Calculated properties

| Crystal | Space group | Case | Theory | Formation energy [eV per atom] | expt. |
|---|---|---|---|---|---|
| Mg$_8$Hg$_3$RuS$_{12}$ | P1, triclinic | - | DFT (r2SCAN) | -1.09 | - |
| Sb$_4$As$_3$ | R$\bar{3}$m, rhombohedral | spin-paired calculation | r2SCAN+rVV10 | 0.07 | - |
| PtSi2 | Fm-3m | - | DFT (r2SCAN) | -0.43 | - |
| Zr$_{15}$AlSi$_{16}$ | C2, monoclinic | - | DFT (r2SCAN) | -0.87 | - |
| Ti2WGa | P4/mmm | - | DFT (r2SCAN) | -0.35 | - |
| Hg$_7$Cd$_{24}$PtTe$_{32}$ | P$\bar{4}$2m, tetragonal | spin-paired calculation | r2SCAN+rVV10 | -0.40 | - |
| antifluorite K2Se | Fm-3m | - | r2SCAN+rVV10 | -1.30 | formation enthalpy = -1.3 eV/atom (cubic) |
| CdZnTe2 | P-4m2 | - | r2SCAN+rVV10 | -0.51 | - |
| Sc$_{10}$Ge$_3$Sb$_3$ | P$\bar{6}$2m, hexagonal | - | DFT (r2SCAN) | -0.92 | - |
| Tm7ScTa8C16 | P-1 | - | DFT (r2SCAN) | -0.75 | - |
| InOsO$_4$ | P2$_1$/c, monoclinic | - | DFT (r2SCAN) | -1.41 | - |
| TmIrO$_4$ | P2/c, monoclinic | - | DFT (r2SCAN) | -2.09 | - |
| MoAl$_{12}$ | Im$\bar{3}$, cubic | - | r2SCAN+rVV10 | -0.10 | - |
| Sr$_3$MgV$_{12}$O$_{32}$ | C2/m, monoclinic | - | r2SCAN+U | -2.59 | - |
| Na$_4$Mn$_2$Si$_3$O$_{10}$ | C2/c, monoclinic | - | r2SCAN+U | -2.60 | - |
| ScAu2 | I4/mmm | - | DFT (r2SCAN) | -0.87 | formation enthalpy = -250.2 kJ/mol (high-temperature direct synthesis calorimetry) |
| Cu$_3$GeS$_4$ | I$\bar{4}$2m, tetragonal | - | r2SCAN+rVV10 | -0.43 | - |
| Gd$_2$LuNi$_9$ | R$\bar{3}$m, rhombohedral | - | DFT (r2SCAN) | -0.34 | - |
| Na$_{24}$Er$_7$YBr$_{48}$ | P$\bar{1}$, triclinic | - | r2SCAN+rVV10 | -1.92 | - |
| Zn$_8$O$_2$(AsO$_3$)(BO$_3$)$_2$(OH)$_3$ | C2, monoclinic | - | r2SCANh | -1.59 | - |
| TiCo$_4$Ga$_3$ | I4/mmm, tetragonal | - | DFT (r2SCAN) | -0.34 | - |
| magnesium metastannate | Cmcm, orthorhombic | - | DFT (r2SCAN) | -2.17 | - |
| Ag$_3$PTe$_4$ | Pmn2$_1$, orthorhombic | - | r2SCAN+rVV10 | 0.04 | - |
| mullite-type YMn2O5 | - | - | r2SCAN+U | -2.67 | - |
| Cs$_2$Zn$_3$GeSb$_4$ | Ibam, orthorhombic | - | DFT (r2SCAN) | -0.31 | - |
| Zn11BeW12O48 | C2 | - | r2SCANh | -2.14 | - |
| BiMg$_4$Ga$_7$Sn$_4$N$_{16}$ | I$\bar{4}$, tetragonal | - | r2SCANh | -0.39 | - |
| Ca$_2$PdAg | P4/mmm, tetragonal | - | DFT (r2SCAN) | -0.48 | - |
| CoV2Se4 | C2/m | - | DFT-PBEsol | -0.65 | - |
| ZrPtSi | Pnma, orthorhombic | - | DFT-PBEsol | -1.24 | - |
| BaCu$_2$Te$_2$ | Pnma, orthorhombic | - | HSEsol | -0.96 | - |
| Sr$_3$Sc(BO$_3$)$_3$ | R$\bar{3}$, rhombohedral | - | DFT (r2SCAN) | -3.18 | - |